## cubic IrAs in F-43m
r2SCAN+rVV10 results
D_calc: 10.96 g cm⁻³
E_coh: 5.31 eV/atom
total DOS at the Fermi energy: 0.521 per eV per atom

## BaAs in Pnma
DFT (PBE) results
net magnetic moment μ: 0.00 μB per atom

## triclinic NiBa9 in P1
DFT (PBEsol) results
calculated band-gap energy: 0.00 eV

## rhombohedral KTaB2O6 in R-3c
DFT (r2SCAN) results
mean atomic volume: 12.6 Å3/atom

## K3ZnPH2 in R3m, start: HSE06
GW (G₀W₀@HSE06) results
calculated band-gap energy: 2.81 eV

## rhombohedral Sn3CaI8 in R-3m
r2SCAN+rVV10 results
mean atomic volume: 40.6 Å3/atom

## rhombohedral NbCdO3 in R-3c, NM calculation
DFT (r2SCAN) results
heat of formation: -2.14 eV/atom

## hexagonal Ga3CrSc2 in P6_3/mmc
DFT (r2SCAN) results
net magnetic moment μ: 0.52 μB per atom

## HgHCl in P4/nmm
rev-vdW-DF2 results
net magnetic moment μ: 0.00 μB per atom

## rhombohedral ScGdF6 in R-3
r2SCAN+rVV10 results
heat of formation: -4.27 eV/atom

## orthorhombic Sn2PdEu in Cmcm
DFT (r2SCAN) results
net magnetic moment μ: 1.75 μB per atom

## monoclinic Fe3CaO6 in C2/c
DFT (r2SCAN) results
largest site-resolved magnetic moment: 3.41 Bohr magnetons
J_s: 0.00 T
energy by which FM order is favored over the best competing order: -302.3 meV per magnetic atom

## monoclinic CoCrO5P in C2/c
r2SCAN+U results
largest altermagnetic splitting between spin-up and spin-down bands: 0.53 eV
average altermagnetic spin splitting: 0.101 eV

## cubic AlKRb2F6 in Fm-3m
DFT (r2SCAN) results
D_calc: 3.60 g cm⁻³
formation energy ΔE_cp relative to the most competing phases: -25 meV per atom
E_coh: 4.57 eV/atom
measured: density 3.554 g/cm³ (elpasolite, single crystal, 293 K, X-ray density, single-crystal X-ray diffraction)

## Pb4Cu3TcO12 in R3
DFT (r2SCAN) results
D_calc: 8.83 g cm⁻³
formation energy ΔE_cp relative to the most competing phases: 118 meV per atom
E_coh: 4.18 eV/atom
total DOS at the Fermi energy: 0.08 per eV per atom

## triclinic Cs2NSe6 in P-1
DFT (r2SCAN) results
heat of formation: -0.55 eV/atom

## monoclinic palladium diselenide in P2/m, NM calculation
r2SCAN+rVV10 results
mean atomic volume: 23.6 Å3/atom
measured: PdSe2 (Pbca): volume 21.20 Å³/atom (diffraction)

## tetragonal MnRbSb in P4/nmm
r2SCAN+rVV10 results
rigidity modulus: 14 GPa
E: 36 GPa

## YNiGa2 in Cmcm
DFT (r2SCAN) results
heat of formation: -0.69 eV/atom

## FeF4 in P21/c
hybrid DFT (HSE06) results
calculated smallest direct band-gap energy E_g,dir: 3.69 eV
D_calc: 3.00 g cm⁻³

## monoclinic CrGa2S2Cl2 in Cm, element: Cr
r2SCAN+U+V results
average linear-response Hubbard U (r2SCAN): 5.30 eV
metal–ligand ⟨V⟩ (LR, r2SCAN): 0.25 eV

## monoclinic CoRb2S3 in C2/m
DFT (r2SCAN) results
largest site-resolved magnetic moment: 2.39 Bohr magnetons
J_s: 0.00 T
energy by which FM order is favored over the best competing order: -80 meV per magnetic atom

## fcc nickel
DFT (PBE) results
largest site-resolved magnetic moment: 0.68 Bohr magnetons
J_s: 0.68 T
unsigned degree of spin polarisation at E_F: 80 %
energy by which FM order is favored over the best competing order: 55 meV per magnetic atom
measured: ordered moment 0.6 μB (for Ni, reduced to saturation at 0 K), saturation magnetisation 0.641 T (0 K)

## rhombohedral V2Ag3F14 in R-3m
r2SCAN+U results
remark: the magnetic order is undecided
largest site-resolved magnetic moment: 0.22 Bohr magnetons
J_s: 0.04 T
unsigned degree of spin polarisation at E_F: 100 %
energy by which FM order is favored over the best competing order: 1 meV per magnetic atom

## perovskite lanthanum yttriate, temperature: 300
Boltzmann equation in PET-MAD, on a structure that the potential relaxed and DFT didn't results
average fractional linewidth Γ/ω at room temperature from the phonon BTE with an ML potential: 9.7 %

## cubic CoGeF8 in P-43m, pH: 7
a Pourbaix diagram (r2SCAN+U, with tabulated energies of ions and oxides) results
Pourbaix decomposition energy at pH 7 and 1.23 V: 0.90 eV/atom
proportion of atoms other than O and H forming aqueous or gaseous species at 1.23 V and pH 7: 90 %
PBR based on oxygen-containing solid products (pH 7, 1.23 V): 0.2

## thiospinel Ti2CuS4 in Fd-3m
DFT (r2SCAN) results
D_calc: 3.84 g cm⁻³
formation energy ΔE_cp relative to the most competing phases: -25 meV per atom
E_coh: 4.94 eV/atom
total DOS at the Fermi energy: 0.46 per eV per atom

## Lu3Zn4 in I4/mmm
DFT (r2SCAN) results
bulk modulus B: 74 GPa

## BaZnOS in Cmcm
DFT (PBE) results
calculated band-gap energy: 2.29 eV
measured: optical gap 3.9 eV (give or take 0.3, at an unstated temperature, by diffuse-reflectance spectroscopy)

## monoclinic IrSCl3 in P2_1
hybrid DFT (HSE06) results
calculated smallest direct band-gap energy E_g,dir: 3.24 eV

## trigonal caesium aluminium molybdate in P-3m1
DFT (r2SCAN) results
bulk modulus B: 37 GPa

## orthorhombic Au3Zr in Pmmn
DFT (r2SCAN) results
mean atomic volume: 18.3 Å3/atom